Calculations on CsGeBrI2 in P4/mmm (on the lattice of CsGeClI2) with PBEsol yield a Hill-averaged shear modulus GH of 15.18 GPa, a Hill Young's modulus EH of 38.59 GPa, an elastic stiffness constant C11 of 55.88 GPa, an elastic stiffness constant C12 of 5.35 GPa, an elastic stiffness constant C13 of 13.20 GPa and an elastic stiffness constant C33 of 85.44 GPa.
With PET-OMat-S (machine-learned potential), we obtain for hexagonal TaP in P6̄m2, #187 a Hill-averaged shear modulus GH of 126.6 GPa, a Hill Young's modulus EH of 312.9 GPa, an elastic stiffness constant C11 of 291.2 GPa, an elastic stiffness constant C12 of 123.2 GPa, an elastic stiffness constant C13 of 135.8 GPa and an elastic stiffness constant C33 of 439.3 GPa.
With PET-OMAD-S (machine-learned potential), we obtain for Cu6Al5 in C2/c a Hill-averaged shear modulus GH of 30.95 GPa, a Hill Young's modulus EH of 84.73 GPa, a Poisson's ratio νH in the Hill approximation of 0.369, an isotropic aggregate VP of 5.219 km s⁻¹, a vt (polycrystal) of 2.379 km s⁻¹ and a Debye temperature from elastic constants of 329.3 K.
As measured, SiC (P63mc) has a shear modulus of 195 GPa (α (mainly 6H), ceramic, hot-pressed, Al-based sintering aid, ultrasonic wave speeds), a Young's modulus of 450 GPa (6H, approximate value), a Poisson's ratio of 0.16 (α (mainly 6H), ceramic, hot-pressed, Al-based sintering aid, ultrasonic wave speeds) and a microindentation hardness of 25 GPa (6H, 300 K). Calculations on 6H-SiC (P63mc (form 2) before relaxation) with vdW-DF-cx yield a Hill-averaged shear modulus GH of 188.1 GPa, a Hill Young's modulus EH of 438.2 GPa, an energy per atom referenced to the P6̄m2 structure of -603.0 meV per atom, a Poisson's ratio νH in the Hill approximation of 0.165 and a HV (empirical estimate) of 28.40 GPa.
Calculations on trigonal Ca₂NH in P3̄m1, #164 (fixed Ca₂NF cell) with PBE yield a Hill-averaged shear modulus GH of 25.24 GPa, a Hill Young's modulus EH of 65.02 GPa, an elastic stiffness constant C11 of 132.9 GPa, an elastic stiffness constant C12 of 43.12 GPa and an elastic stiffness constant C13 of 2.76 GPa.
Experiment gives TiPbO3 (P4mm) a Young's modulus of 81 GPa (298 K), a C11 of 237 GPa (tetragonal), a C12 of 101 GPa (Brillouin scattering) and a C13 of 99 GPa (single crystal, Brillouin scattering). With PBEsol, we obtain for tetragonal TiPbO₃ a Hill-averaged shear modulus GH of 45.68 GPa, a Hill Young's modulus EH of 115.2 GPa, an elastic stiffness constant C11 of 247.8 GPa, an elastic stiffness constant C12 of 104.2 GPa and an elastic stiffness constant C13 of 75.70 GPa.
With PET-OMat-S (machine-learned potential), we obtain for monoclinic H₁₂CrAs₄Cl₂I in C2/m, #12 (remark: doubtful: it relaxed to a cell whose proportions differ from the given one's by over 8%) a Hill-averaged shear modulus GH of 1.76 GPa, a Hill Young's modulus EH of 4.80 GPa, a Poisson's ratio νH in the Hill approximation of 0.365, an isotropic aggregate VP of 1.955 km s⁻¹, a vt (polycrystal) of 0.901 km s⁻¹ and a Debye temperature from elastic constants of 108.7 K.
With MACE-MPA-0 (machine-learned potential), we obtain for monoclinic GaInAg₂O₄ in C2/m, #12 a Hill-averaged shear modulus GH of 40.99 GPa, a Hill Young's modulus EH of 109.6 GPa, a Poisson's ratio νH in the Hill approximation of 0.337, an isotropic aggregate VP of 4.922 km s⁻¹, a vt (polycrystal) of 2.439 km s⁻¹ and a Debye temperature from elastic constants of 338.3 K.
With PBE+D3(BJ), we obtain for WSTe in P-6m2 a Hill-averaged shear modulus GH of 43.71 GPa, a Hill Young's modulus EH of 104.8 GPa, an elastic stiffness constant C11 of 185.7 GPa, an elastic stiffness constant C12 of 51.48 GPa, an elastic stiffness constant C13 of 12.91 GPa and an elastic stiffness constant C33 of 69.89 GPa.
When WS2 (P63/mmc) is measured, the Young's modulus is 302.4 GPa (monolayer). Calculations on 2H-WS₂ with LDA yield a Hill-averaged shear modulus GH of 51.24 GPa, a Hill Young's modulus EH of 122.7 GPa, an energy per atom referenced to the R3m structure of -0.73 meV per atom and a Poisson's ratio νH in the Hill approximation of 0.197.
Measurements on SnO (P4/nmm) find a Debye temperature of 203 K (for Sn, Mössbauer Debye temperature of Sn site, Mössbauer spectroscopy). Calculations on SnO in Fm-3m with PBEsol yield a Hill-averaged shear modulus GH of 23.95 GPa, a Hill Young's modulus EH of 66.84 GPa, a Poisson's ratio νH in the Hill approximation of 0.395, an isotropic aggregate VP of 4.447 km s⁻¹, a vt (polycrystal) of 1.851 km s⁻¹ and a Debye temperature from elastic constants of 247.4 K.
Calculations on tetragonal ScYN₂ in P4/mmm, #123 with PBE yield a Hill-averaged shear modulus GH of 132.9 GPa, a Hill Young's modulus EH of 317.8 GPa, an elastic stiffness constant C11 of 352.1 GPa, an elastic stiffness constant C12 of 78.00 GPa, an elastic stiffness constant C13 of 89.50 GPa and an elastic stiffness constant C33 of 346.1 GPa.
Calculations on cubic Na₂O in Pn3̄m, #224 with PET-OMAD-S+D3(BJ) (machine-learned potential) yield a Hill-averaged shear modulus GH of 16.82 GPa, a Hill Young's modulus EH of 43.58 GPa, an elastic stiffness constant C11 of 41.54 GPa, an elastic stiffness constant C12 of 32.57 GPa, an elastic stiffness constant C44 of 37.22 GPa and a Poisson's ratio νH in the Hill approximation of 0.296.
Experiment gives RbI (Fm-3m) at ambient pressure a shear modulus of 4.9 GPa (polycrystal, 298 K). Experiment gives RbI (NaCl structure, Fm-3m) at ambient pressure a Young's modulus of 13.04 GPa (polycrystal, 298 K, Voigt-Reuss-Hill average of single-crystal constants, from single-crystal elastic constants). Calculations on rock-salt RbI in Fm-3m (at 1 GPa) with PBE yield a Hill-averaged shear modulus GH of 5.61 GPa, a Hill Young's modulus EH of 14.87 GPa and an enthalpy difference with respect to the P63/mmc structure of -20.22 meV per atom.
With PET-MAD-S 1.6 (machine-learned potential), we obtain for monoclinic NbTa₂TiC₄ in C2/m, #12 a Hill-averaged shear modulus GH of 165.7 GPa, a Hill Young's modulus EH of 405.8 GPa, a Poisson's ratio νH in the Hill approximation of 0.224, an isotropic aggregate VP of 6.670 km s⁻¹, a vt (polycrystal) of 3.976 km s⁻¹ and a Debye temperature from elastic constants of 590.9 K.
With SevenNet-l3i5 (machine-learned potential), we obtain for tetragonal V₂BiTaO₁₀ in P4, #75 a Hill-averaged shear modulus GH of 39.90 GPa, a Hill Young's modulus EH of 82.35 GPa, a Poisson's ratio νH in the Hill approximation of 0.032, an isotropic aggregate VP of 3.947 km s⁻¹, a vt (polycrystal) of 2.744 km s⁻¹ and a Debye temperature from elastic constants of 363.4 K.
Calculations on monoclinic In₂Cu₂S₃Se in C2, #5 with PET-MAD-S 1.6+D3(BJ) (machine-learned potential) yield a Hill-averaged shear modulus GH of 22.72 GPa, a Hill Young's modulus EH of 61.47 GPa, a Poisson's ratio νH in the Hill approximation of 0.353, an isotropic aggregate VP of 4.425 km s⁻¹, a vt (polycrystal) of 2.109 km s⁻¹ and a Debye temperature from elastic constants of 253.6 K.
Calculations on tetragonal NbTaCs₂O₆ in P4/mmm, #123 with MACE-MPA-0+D3(BJ) (machine-learned potential) yield a Hill-averaged shear modulus GH of 109.4 GPa, a Hill Young's modulus EH of 270.2 GPa, an elastic stiffness constant C11 of 322.7 GPa, an elastic stiffness constant C12 of 93.73 GPa, an elastic stiffness constant C13 of 93.59 GPa and an elastic stiffness constant C33 of 323.3 GPa.
Experiment gives Bi2O2Se (I4/mmm) a Young's modulus of 59.9 GPa. With AM05, we obtain for Bi2O2Se in I4/mmm a Hill-averaged shear modulus GH of 35.45 GPa, a Hill Young's modulus EH of 93.23 GPa, an elastic stiffness constant C11 of 159.2 GPa, an elastic stiffness constant C12 of 73.75 GPa and an elastic stiffness constant C13 of 45.66 GPa.
Calculations on tetragonal Ge₃C in P4̄m2, #115 with PET-OMat-S (machine-learned potential) yield a Hill-averaged shear modulus GH of 49.02 GPa, a Hill Young's modulus EH of 124.8 GPa, an elastic stiffness constant C11 of 140.0 GPa, an elastic stiffness constant C12 of 68.46 GPa, an elastic stiffness constant C13 of 67.17 GPa and an elastic stiffness constant C33 of 139.0 GPa.
Calculations on In3GaP4 in P-43m with PBE yield a Hill-averaged shear modulus GH of 34.45 GPa, a Hill Young's modulus EH of 87.43 GPa, an elastic stiffness constant C11 of 94.27 GPa, an elastic stiffness constant C12 of 47.44 GPa and an elastic stiffness constant C44 of 44.63 GPa.
With PET-OMat-S (machine-learned potential), we obtain for monoclinic Zn₂Pb₃S₃Se₂ in Cm, #8 a Hill-averaged shear modulus GH of 11.63 GPa, a Hill Young's modulus EH of 31.04 GPa, a Poisson's ratio νH in the Hill approximation of 0.334, an isotropic aggregate VP of 2.805 km s⁻¹, a vt (polycrystal) of 1.400 km s⁻¹ and a Debye temperature from elastic constants of 153.7 K.
Calculations on tetragonal RuO₂ in P4₂/mnm, #136 with PET-OMat-S (machine-learned potential) yield a Hill-averaged shear modulus GH of 108.1 GPa, a Hill Young's modulus EH of 284.6 GPa, an elastic stiffness constant C11 of 304.6 GPa, an elastic stiffness constant C12 of 226.6 GPa, an elastic stiffness constant C13 of 189.4 GPa and an elastic stiffness constant C33 of 552.5 GPa.
With PET-OMAD-S (machine-learned potential), we obtain for trigonal ZnSiN₂ in P3m1, #156 a Hill-averaged shear modulus GH of 94.20 GPa, a Hill Young's modulus EH of 241.0 GPa, an elastic stiffness constant C11 of 321.1 GPa, an elastic stiffness constant C12 of 124.0 GPa, an elastic stiffness constant C13 of 90.27 GPa and an elastic stiffness constant C33 of 386.7 GPa.
In experiments on InSb (F-43m), the shear modulus is 24.2 GPa (zincblende, isotropic polycrystal average), the Young's modulus is 61.9 GPa (zincblende, isotropic polycrystal average), the C11 is 69.18 GPa (sphalerite, single crystal, extrapolated to 0 K), the C12 is 36.7 GPa (ZnS type, single crystal, adiabatic), the C44 is 30.2 GPa (single crystal, 300 K) and the Poisson's ratio is 0.27 (sphalerite). With PET-OMat-S+D3(BJ) (machine-learned potential), we obtain for zinc-blende InSb in F4̄3m, #216 a Hill-averaged shear modulus GH of 12.33 GPa, a Hill Young's modulus EH of 33.46 GPa, an elastic stiffness constant C11 of 47.74 GPa, an elastic stiffness constant C12 of 34.47 GPa, an elastic stiffness constant C44 of 18.65 GPa and a Poisson's ratio νH in the Hill approximation of 0.357.
Calculations on monoclinic ordered CGe₂.₅Si₂.₅ in Pm, #6 with MACE-MPA-0 (machine-learned potential) yield a Hill-averaged shear modulus GH of 38.44 GPa and a Hill Young's modulus EH of 100.4 GPa.
With PET-OMat-S (machine-learned potential), we obtain for tetragonal AlInPt₅ in P4/mmm, #123 a Hill-averaged shear modulus GH of 51.24 GPa, a Hill Young's modulus EH of 140.0 GPa, an elastic stiffness constant C11 of 222.6 GPa, an elastic stiffness constant C12 of 152.1 GPa, an elastic stiffness constant C13 of 152.2 GPa and an elastic stiffness constant C33 of 215.0 GPa.
Calculations on orthorhombic Ni₃Pd₂PtFe₂ in Pmm2, #25 with EAM (force field) yield a Hill-averaged shear modulus GH of 51.72 GPa and a Hill Young's modulus EH of 140.6 GPa.
Calculations on CsTlHfF6 in P3m1 with PET-MAD-S 1.6 (machine-learned potential) yield a Hill-averaged shear modulus GH of 9.60 GPa, a Hill Young's modulus EH of 25.63 GPa, an elastic stiffness constant C11 of 38.50 GPa, an elastic stiffness constant C12 of 25.14 GPa, an elastic stiffness constant C13 of 17.05 GPa and an elastic stiffness constant C33 of 38.60 GPa.
With SevenNet-0 (machine-learned potential), we obtain for orthorhombic In₂PdCuAg₄ in Pmm2, #25 a Hill-averaged shear modulus GH of 16.21 GPa, a Hill Young's modulus EH of 46.04 GPa, a Poisson's ratio νH in the Hill approximation of 0.420, an isotropic aggregate VP of 3.470 km s⁻¹, a vt (polycrystal) of 1.290 km s⁻¹ and a Debye temperature from elastic constants of 167.3 K.
With PBEsol, we obtain for ReO3-type WO₃ (fixed ReO₃ cell) a Hill-averaged shear modulus GH of 136.1 GPa, a Hill Young's modulus EH of 352.3 GPa, an elastic stiffness constant C11 of 737.0 GPa, an elastic stiffness constant C12 of 58.86 GPa and an elastic stiffness constant C44 of 65.82 GPa.
With MACE-MPA-0 (machine-learned potential), we obtain for rhombohedral Ge₂TiSnO₆ in R3m, #160 a Hill-averaged shear modulus GH of 23.25 GPa, a Hill Young's modulus EH of 63.80 GPa, an elastic stiffness constant C11 of 172.2 GPa, an elastic stiffness constant C12 of 101.0 GPa, an elastic stiffness constant C13 of 38.81 GPa and an elastic stiffness constant C33 of 101.4 GPa.